Bi2Nb3Te5 (I-43m); r2SCAN+rVV10; mass density 8.98 g/cm3; E_compound − E_competing phases 23 meV atom⁻¹; E_coh 4.21 eV atom⁻¹
KBr3 (P4/mmm); r²SCAN; magnetization M 0.00 μB per atom
Bi4MnSe7 (C2/m); r2SCAN+rVV10; average volume per atom 27.4 Å3/atom
Ca(O2)2 (P4/mmm); r²SCAN; calculated energy gap 0.45 eV
LiPO3 (C2/c); r²SCAN; magnetization M 0.00 μB per atom
Fe2Cr3O8 (C2/m); HSE; highest magnetic moment on any atom 3.77 μB; μ_0M_s 0.16 T; min(E_non-FM) − EFM -87 meV per magnetic atom
ScZrBi (I4/mmm); r²SCAN; mass density 8.04 g/cm3; E_coh 4.44 eV atom⁻¹; Fermi-level density of states 0.739 per eV per atom
Nb6O12I7 (C2/m); r²SCAN; mass density 4.13 g/cm3; E_compound − E_competing phases 13 meV atom⁻¹; E_coh 5.36 eV atom⁻¹
CaNi2P2 (I4/mmm); r²SCAN; average volume per atom 14.1 Å3/atom
SrCoN (Pbcm), double counting: fixed, kelvin: 600; PBEsol+DMFT at 600 K with a fixed double counting, paramagnetic; DFT+DMFT mass enhancement factor 3.1; γ per formula unit (DMFT) 25.2 mJ/(mol K²); largest screened local moment along one axis from paramagnetic DMFT 1.0 μB; maximum DMFT instantaneous local moment √⟨m_z²⟩ 1.70 μB
Ta2Cr3Si (P63/mmc); r²SCAN; mass density 11.13 g/cm3; E_compound − E_competing phases 22 meV atom⁻¹; E_coh 5.46 eV atom⁻¹; Fermi-level density of states 0.31 per eV per atom
GdGa6 (P4/nbm); r²SCAN; highest magnetic moment on any atom 7.13 μB; μ_0M_s 0.00 T; absolute value of the spin polarization at EF 0.0 %; min(E_non-FM) − EFM -12 meV per magnetic atom
Fe2TiO5 (Cmcm), compare: mixture; RPBE; V_RPBE 11.92 Å3/atom; formation energy computed using the RPBE functional -1.783 eV atom⁻¹; highest RPBE on-site magnetic moment 3.55 μB; vs experiment: volume 11.32 Å³/atom (diffraction), formation enthalpy -1753.5 kJ/mol, or -2.2717 eV/atom (pseudobrookite, 298 K)
La2Pt2Sb (P4/mbm); r²SCAN; average volume per atom 24.8 Å3/atom
La2AuTl (P4/mmm); r²SCAN; magnetization M 0.00 μB per atom
Cu2Te (P-3m1); HSE; enthalpy of formation -0.18 eV atom⁻¹; vs experiment: Cu2Te (phase not stated): formation enthalpy -10 kcal/mol (298 K)